Task: estimate the WC result for HfZr4Ti3Si8 (Pm) (+0.75% biaxial strain in the (001) plane).
Answer: DOS within ~0.4 eV of E_F 0.372 states/eV per atom

Q: What does DFT-r2SCAN give for Au2In6Sn (P-3m1) (+2.4% biaxial strain in the (0001) plane, other dimensions held) (remark: doubtful)?
A: The DOS within ~0.4 eV of E_F is 0.327 states/eV per atom and the elastic strain energy is 11.13 meV per atom.

Q: What does WC give for diplatinum silicide (Pnma) (on the lattice of Ni2Si)?
A: The DOS within ~0.4 eV of E_F is 0.268 states/eV per atom.

Q: What does r2SCAN+SOC give for ordered Ta0.5Nb0.5C (P-6) (-2.4% biaxial strain in the (0001) plane) (remark: doubtful: the cell may not be fully relaxed)?
A: The DOS within ~0.4 eV of E_F is 0.416 states/eV per atom.

Task: estimate the DFT (LDA) result for AuInCr4S8 (F-43m) (spins ferromagnetic).
Answer: DOS within ~0.4 eV of E_F 0.154 states/eV per atom, electron spin polarization in an energy window around E_F 28.71 % and largest local magnetic moment (spin contribution) 2.780 Bohr magnetons

Task: estimate the DFT-PBE result for Fe3CoPt4Mn4 (Pmm2).
Answer: DOS within ~0.4 eV of E_F 1.097 states/eV per atom, electron spin polarization in an energy window around E_F -28.09 % and largest local magnetic moment (spin contribution) 3.540 Bohr magnetons

Q: What does optB88-vdW give for AlB5P6 (Amm2)?
A: The DOS within ~0.4 eV of E_F is 0.060 states/eV per atom.

Task: estimate the GFN1-xTB (tight binding) result for NbWMo2S8 (Pmm2) (at 3 GPa).
Answer: DOS within ~0.4 eV of E_F 0.314 states/eV per atom

Q: What does DFT-PBEsol give for Gd2Mo2O7 (Fd-3m) (+1% uniaxial strain along [001], other dimensions held)?
A: The DOS within ~0.4 eV of E_F is 0.512 states/eV per atom, the electron spin polarization in an energy window around E_F is 13.29 %, the largest local magnetic moment (spin contribution) is 6.797 Bohr magnetons, the elastic strain energy is 0.996 meV per atom and the σ_uniaxial (tensile > 0) is 3.049 GPa.
Experimentally, unstrained Gd2Mo2O7 (pyrochlore, Fd-3m) has an ordered moment of 5.7 μB (for Gd, saturation value, neutron diffraction).

Task: estimate the rev-vdW-DF2 result for V2WMoTe8 (P3m1).
Answer: DOS within ~0.4 eV of E_F 0.357 states/eV per atom, electron spin polarization in an energy window around E_F -17.90 % and largest local magnetic moment (spin contribution) 0.861 Bohr magnetons

Task: estimate the DFT-r2SCAN result for Zr2TiN3 (C2/m).
Answer: DOS within ~0.4 eV of E_F 0.347 states/eV per atom

Q: What does DFT (LDA) give for AgSe (C2/c)?
A: The DOS within ~0.4 eV of E_F is 0.408 states/eV per atom and the E − E(C2/c) is 11.85 meV per atom.

Task: estimate the DFT-r2SCAN result for ZrW5N6 (P-31m) (+1% uniaxial strain along [1-100], other dimensions held).
Answer: DOS within ~0.4 eV of E_F 0.425 states/eV per atom

Task: estimate the rev-vdW-DF2 result for MoCoNi2 (Pmmm) (on the lattice of MnCoNi2).
Answer: DOS within ~0.4 eV of E_F 1.281 states/eV per atom and largest local magnetic moment (spin contribution) 0.518 Bohr magnetons

Task: estimate the DFT-PBE result for fct CoPt (spins alternating (001) planes).
Answer: DOS within ~0.4 eV of E_F 1.337 states/eV per atom, largest local magnetic moment (spin contribution) 1.885 Bohr magnetons and relative energy (reference: run with ferromagnetic initial moments) 34.08 meV per Co atom
Experimentally, CoPt (P4/mmm) has an ordered moment of 1.7 μB (for Co, on a powder).

Task: estimate the LAK result for Ir5Sn7 (I4mm) (remark: doubtful).
Answer: DOS within ~0.4 eV of E_F 0.301 states/eV per atom

Q: What does DFT-PBE give for Pb3CGe2 (Cm)?
A: The DOS within ~0.4 eV of E_F is 0.278 states/eV per atom.

Task: estimate the DFT-PBEsol result for CrVO4-type PVO4 (spins ferromagnetic).
Answer: DOS within ~0.4 eV of E_F 0.456 states/eV per atom, electron spin polarization in an energy window around E_F 99.97 % and largest local magnetic moment (spin contribution) 1.869 Bohr magnetons
Measurements on PVO4 (Cmcm) find an ordered moment of 0.8 μB (for V, 2 K, neutron powder diffraction).

Task: estimate the AM05 result for gamma-Co2Zn11 (remark: doubtful).
Answer: DOS within ~0.4 eV of E_F 0.410 states/eV per atom

Q: What does DFT-PBEsol give for brunogeierite (GeFe2O4) (spins ferromagnetic)?
A: The DOS within ~0.4 eV of E_F is 0.459 states/eV per atom, the electron spin polarization in an energy window around E_F is -98.91 % and the largest local magnetic moment (spin contribution) is 3.560 Bohr magnetons.
In the lab, GeFe2O4 (Fd-3m) shows an ordered moment of 4.05 μB (for Fe, the largest amplitude of a modulated moment, at 1.8 K, by neutron diffraction, on a powder).

Task: estimate the DFT-PBE result for chromium diboride (P63/mmc).
Answer: DOS within ~0.4 eV of E_F 0.399 states/eV per atom

Q: What does DFT-PBE give for Ba3Mg2Ta3Sb10 (Amm2) (on the lattice of Ba3Mg2Zr3Sb10)?
A: The DOS within ~0.4 eV of E_F is 0.697 states/eV per atom.

Task: estimate the DFT-PBEsol result for Ta2W2Se5Te3 (P3m1).
Answer: DOS within ~0.4 eV of E_F 0.391 states/eV per atom

Q: What does DFT-PBEsol give for SrHfRu6Si4 (P6/mmm)?
A: The DOS within ~0.4 eV of E_F is 0.842 states/eV per atom.

Q: What does PBE+D3(BJ) give for W2Mo2Se3Te5 (Pm) (-1.5% biaxial strain in the (001) plane)?
A: The DOS within ~0.4 eV of E_F is 0.301 states/eV per atom, the elastic strain energy is 6.010 meV per atom and the average in-plane stress (σ_xx + σ_yy)/2 (tensile > 0) is -2.813 GPa.

Q: What does GFN1-xTB (tight binding) give for TaSi5C4Ge2 (P3m1)?
A: The DOS within ~0.4 eV of E_F is 0.357 states/eV per atom.

Q: What does optB88-vdW give for CaLaC12 (P4/mmm) (on the lattice of SrLaC12)?
A: The DOS within ~0.4 eV of E_F is 0.615 states/eV per atom.

Task: estimate the PW91 result for LaFe4Sb12 (Im-3) (+2.25% biaxial strain in the (111) plane, other dimensions held).
Answer: DOS within ~0.4 eV of E_F 0.375 states/eV per atom

Q: What does DFT (LDA) give for In2Ga (Cmcm)?
A: The DOS within ~0.4 eV of E_F is 0.414 states/eV per atom and the ΔE relative to the Fmmm configuration is 10.11 meV per atom.

Task: estimate the revPBE result for MnTa (Pmmn) (remark: not the ground state).
Answer: DOS within ~0.4 eV of E_F 1.232 states/eV per atom, electron spin polarization in an energy window around E_F -14.23 % and largest local magnetic moment (spin contribution) 2.545 Bohr magnetons

Task: estimate the DFT-PBEsol result for BaPtP (P213).
Answer: DOS within ~0.4 eV of E_F 0.404 states/eV per atom

Task: estimate the DFT-PBEsol result for Ag2Pd7Sn3 (P3m1).
Answer: DOS within ~0.4 eV of E_F 0.406 states/eV per atom